Computed values

When rhombohedral Sc$_2$In$_3$Al$_2$N$_7$ (space group R3m) ([0001] axis strained by +1.5%, remaining dimensions unchanged) is calculated with GGA-PBEsol, the hole mass (harmonic mean over directions) is 0.583 m_e, the energy relative to the unstrained cell is 3.048 meV/atom and the uniaxial stress, positive in tension is 6.177 GPa.
We ran MACE-MPA-0 (machine-learned potential) on trigonal Ag$_2$PbAsI (space group P3m1) (biaxially strained by +1.5% in the (0001) plane, cell otherwise fixed) and found that its lowest optical phonon at the zone centre (negative if imaginary) is 16.26 cm⁻¹.
We ran rev-vdW-DF2 on trigonal SnBr$_2$ (space group P$\bar{3}$m1) and found that its bulk modulus is 16 GPa.
We ran MACE-MPA-0 (machine-learned potential) on VInAs (space group C2) (remark: doubtful: it relaxed to a cell whose proportions differ from the given one's by over 8%) and found that its formation energy is 0.05 eV/atom.
When anatase TiO$_2$ (under uniaxial strain of -2.4% in the [001] direction) is calculated with rev-vdW-DF2 (remark: doubtful: the differences between the cells may be largely numerical noise or rounding; without LO-TO splitting), the highest zone-center phonon frequency is 628 cm-1. Experiment gives unstrained TiO2 (anatase, I41/amd) a highest zone-centre phonon of 639 cm⁻¹ (powder, Raman).
When C15 YIr$_2$ (space group Fd$\bar{3}$m) is calculated with r²SCAN (remark: without LO-TO splitting), the highest zone-center phonon frequency is 221 cm-1.
We ran PET-OMAD-S (machine-learned potential) on tetragonal TaS$_4$ (space group P4/mcc) and found that its volume is 18.1 Å³/atom.
When tetragonal Nd$_2$NiO$_4$ (space group I4/mmm) ((110) biaxial strain, ε = +2%) is calculated with rigid-ion Morse (force field), the volume is 14.6 Å³/atom. In the lab, unstrained Nd2NiO4 (I4/mmm) shows a volume of 12.96 Å³/atom (diffraction).
We ran rev-vdW-DF2 on a sheet of TiMoTe4 (+1% uniaxial strain along a shortest lattice vector) (remark: doubtful) and found that its work function is 5.10 eV.
We ran GGA-PBEsol on gamma-Ge3N4 (space group Fd-3m) and found that its lattice constant a is 8.231 Å, its density is 6.524 g/cm³ and its mean distance to the nearest neighbour is 1.925 Å. Experiment gives Ge3N4 (Fd-3m) a = 8.213 Å (powder, X-ray diffraction) and a density of 6.57 g/cm³ (γ, spinel).
We ran PBE+D3(BJ) on monoclinic HfPtSe$_4$ (space group P2/m) (at p = 4 GPa) and found that its volume is 20.6 Å³/atom.
When rutile SnO2 (space group P42/mnm) (+1.5% uniaxial strain along [100]) is calculated with GGA-PBE, the energy relative to the unstrained cell is 0.742 meV/atom and the uniaxial stress, positive in tension is 1.371 GPa.
When monoclinic PdNi$_3$Ge$_2$Si$_2$ (space group Pm) is calculated with GGA-PBEsol, the density of states within about 0.2 eV of the Fermi level is 0.283 states/eV per atom.
We ran PET-OMat-S (machine-learned potential) on MnFePt3Ni3 (space group Pmm2) and found that its volume is 13.2 Å³/atom.
When tetragonal BaNi$_4$In$_2$Si$_4$ (space group I$\bar{4}$2m) is calculated with GGA-PBE, the formation energy is -0.29 eV/atom.
We ran GGA-PBEsol on orthorhombic Al$_3$PAs$_2$ (space group Imm2) (remark: without LO-TO splitting) and found that its highest zone-center phonon frequency is 417 cm-1.
When trigonal Sn$_2$GeTe$_3$ (space group P$\bar{3}$m1) is calculated with r²SCAN, the volume is 30.3 Å³/atom.
We ran GGA-PBE on SnGe2SiO8 (space group Pmmm) (+0.75% biaxial strain in the (001) plane) and found that its lattice constant a is 2.966 Å, its lattice constant b is 6.415 Å, its lattice constant c is 6.419 Å, its density is 5.711 g/cm³, its mean distance to the nearest neighbour is 1.903 Å and its shortest distance from O to its first shell of neighbours is 1.858 Å.
We ran GGA-PBE on NaSmS2 (space group P4/mmm) (-2.4% biaxial strain in the (001) plane, other dimensions held) and found that its density of states within about 0.2 eV of the Fermi level is 1.615 states/eV per atom, its mean Fermi velocity is 0.818 10⁵ m/s, its spin polarisation near the Fermi level is 99.46 %, its largest spin moment on one atom is 5.152 μB, its energy relative to the unstrained cell is 12.68 meV/atom and its mean in-plane stress, positive in tension is -3.667 GPa.
When Ba2SbI (space group P4/mmm) is calculated with GGA-PBE (remark: without LO-TO splitting), the highest zone-center phonon frequency is 108 cm-1.
We ran PET-OMat-S (machine-learned potential) on trigonal ordered W$_{0.5}$Mo$_{0.5}$N (space group P3m1) ((0001) biaxial strain, ε = +2%) and found that its energy relative to the unstrained cell is 17.88 meV/atom and its mean in-plane stress, positive in tension is 13.46 GPa.
When monoclinic Sn$_5$SbAs$_6$ (space group Cm) is calculated with GGA-PBE, the shortest distance from Sb to its first shell of neighbours is 2.690 Å and the longest distance from Sb to its first shell of neighbours is 2.797 Å.
When a nanosheet of WTe$_2$ is calculated with HSEsol (remark: doubtful: the step to a band edge, which was taken from another method's bands, may not hold here), the ionization energy is 5.10 eV.
We ran PBE+D3(BJ) on 1T-SnS$_2$ ((0001) biaxial strain, ε = -0.8%) and found that its static dielectric constant is 15.0. When unstrained SnS2 (P-3m1) is measured, the static permittivity is 6.2 (along c, infrared reflectivity).
We ran r²SCAN on CdGeAs2 (space group Amm2) (remark: doubtful: it includes the strain energy of another functional's geometry) and found that its formation energy is -0.04 eV/atom. Experiment gives CdGeAs2 (I-42d) a formation enthalpy of -64.8 kJ/mol.
When orthorhombic TiSi (space group Cmmm) (under uniaxial strain of +0.8% in the [001] direction) is calculated with GGA-PBEsol, the longest distance from Si to its first shell of neighbours is 2.805 Å and the mean transverse strain is -0.298 %.
We ran PBE+U on monoclinic Mg$_2$NiRhO$_5$ (space group Cc) and found that its largest spin moment on one atom is 1.790 μB.
When MnFePdNi (space group P4mm) is calculated with GGA-PBEsol, the lattice constant a is 2.670 Å, the lattice constant c is 7.002 Å, the density is 9.177 g/cm³, the mean distance to the nearest neighbour is 2.522 Å, the shortest distance from Ni to its first shell of neighbours is 2.471 Å and the longest distance from Ni to its first shell of neighbours is 2.670 Å.
When trigonal Ga$_2$AlPAs$_2$ (space group P3m1) (under uniaxial strain of -1.2% in the [0001] direction) is calculated with GGA-PBE, the lowest optical phonon at the zone centre (negative if imaginary) is 59.14 cm⁻¹.
We ran GGA-PBEsol on trigonal TiCoNiSi$_6$ (space group P3m1) (under uniaxial strain of -1% in the [1$\bar{1}$00] direction) and found that its calculated band gap is 0.00 eV.
When cubic Cs$_3$AlF$_6$ (under uniaxial strain of +1% in the [110] direction) is calculated with GGA-PBEsol, the volume is 19.6 Å³/atom. When unstrained Cs3AlF6 (Fm-3m) is measured, the volume is 20.26 Å³/atom (diffraction).
We ran HSE06@PBE on a nanosheet of MgPbO$_2$ (isotropic in-plane strain of +4%) and found that its ionization energy is 5.29 eV.